formula & space group & system & functional & remark & result & measured \\
\hline
In6TeSe3S2 & - & 2D sheet & DFT-LDA & doubtful & ionization energy 6.31 eV & - \\
Fe2MgO4 & Fd-3m, no. 227 & - & HSE06 hybrid DFT & not the ground state & largest spin moment on one atom 4.224 μB & ordered moment = 2.48 μB (spinel, for Fe, Fe3+ on octahedral B site, 14 mol% Mg on A sites, neutron diffraction) \\
Au2Cu3 & C2/m & (001) surface, 16.7 Å film & DFT (PBEsol) & - & theoretical band gap 0.00 eV & - \\
(11-20)-oriented WZ GaAs surface & - & 6.0 Å film & DFT (PBEsol) & - & theoretical smallest direct gap 1.292 eV & bulk GaAs (F-43m): band gap = 1.43 eV (bulk) \\
Mg2CdZnSO3 & Pm & - & DFT (PBEsol) & - & hole mass (harmonic mean over directions) 0.522 m_e; shear modulus (Hill average) 27.74 GPa; Young's modulus (Hill average) 76.11 GPa; highest zone-centre vibration of the computed cell 523.9 cm⁻¹; energy of mixing from Mg2CdZnO4 and Mg2CdZnS4 in the Pm structure 18.61 meV/atom; Poisson's ratio (Hill average) 0.372 & - \\
(110)-oriented Si-I surface & - & 5.8 Å film, hydrogen-capped & rev-vdW-DF2 & - & electron affinity 3.52 eV & - \\
In5Sb4Bi & Cm, no. 8 & indium-site cadmium (site 1 of 5), 1 in 15 & DFT (PBEsol) & - & lattice constant a 8.039 Å; lattice constant b 4.644 Å; lattice constant c 19.06 Å; mean distance from the doped site to its 4 nearest neighbours 2.791 Å; change in volume per atom -0.600 % & - \\
NbIrSi & Pnma & (001) surface, 14.5 Å film & DFT (PBEsol) & - & mean distance to the nearest neighbour 2.475 Å; distance between the film's outermost nuclei 12.99 Å; shortest distance between two atoms 2.360 Å & - \\
layered CoLiO2 & - & lithium-site lead, under +2% of biaxial strain in the (0001) plane, 12.5% Pb & DFT (PBE) & - & lattice constant a 2.905 Å; lattice constant c 14.62 Å; mean distance from the doped site to its 6 nearest neighbours 2.364 Å; change in volume per atom 5.494 % & - \\
GaSe & - & 2D sheet & DFT (PBEsol) & - & ionization energy 5.88 eV & - \\
(10-10)-oriented WZ InP surface & - & 14.5 Å film & DFT (PBE) & - & electron affinity 4.29 eV & InP (zinc blende, F-43m): electron affinity = 4.38 eV (300 K) \\
Ni3Ti-type Pt3Hf & - & - & optB88-vdW & - & density of states within about 0.4 eV of the Fermi level 0.201 states/eV per atom & - \\
(010)-oriented Al2Ti surface & Cmmm, no. 65 & 12.1 Å film & DFT-LDA & doubtful: it includes the strain energy of another functional's geometry & surface energy 1.92 J/m2 & - \\
Si2GeN4 & P1, no. 1 & - & DFT-LDA & - & hole mass (harmonic mean over directions) 1.458 m_e; energy of mixing from Ge3N4 and Si3N4 in the P31c structure 3.519 meV/atom & - \\
HgTe & P3_221, no. 154 & tellurium-site chlorine, under +2.25% of biaxial strain in the (0001) plane, 1 in 12 & r2SCAN meta-GGA & doubtful & substitution energy -0.23 eV & - \\
Ru & Fm-3m & - & r2SCAN+rVV10 & - & density of states within about 0.2 eV of the Fermi level 1.019 states/eV per atom; mean Fermi velocity 7.179 10⁵ m/s & - \\
(11-20)-oriented CdSrF4 surface & R-3m, no. 166 & 4.0 Å film & HSE06@PBE & - & theoretical smallest direct gap 6.604 eV & - \\
rock salt AgBr & Fm-3m, no. 225 & silver-site magnesium, 1 in 16 & DFT (PBEsol) & - & lattice constant a 5.688 Å; mean distance from the doped site to its 6 nearest neighbours 2.708 Å; change in volume per atom 0.838 % & - \\
FeSi-type GaPt & - & - & r2SCAN meta-GGA & - & density of states within about 0.2 eV of the Fermi level 0.221 states/eV per atom & - \\
TiHfTaNbO8 & P-1 & - & AM05 & doubtful & volume 11.6 Å³/atom & - \\
BiCdO2Cl & P2_1/m, no. 11 & - & PBE+D3(BJ) & - & volume 19.1 Å³/atom & volume = 18.65 Å³/atom (293 K, diffraction) \\
carobbiite (KF) & - & (110) surface, 15.0 Å film & PET-OMat-S (machine-learned potential) & - & surface energy 0.40 J/m2 & - \\
(111)-oriented Ni surface & Fm-3m, no. 225 & 8.0 Å film & DFT (PBEsol) & - & mean distance to the nearest neighbour 2.428 Å; distance between the film's outermost nuclei 5.937 Å; shortest distance between two atoms 2.428 Å & - \\
fcc Cu & - & - & WC & - & density of states within about 0.4 eV of the Fermi level 0.318 states/eV per atom & - \\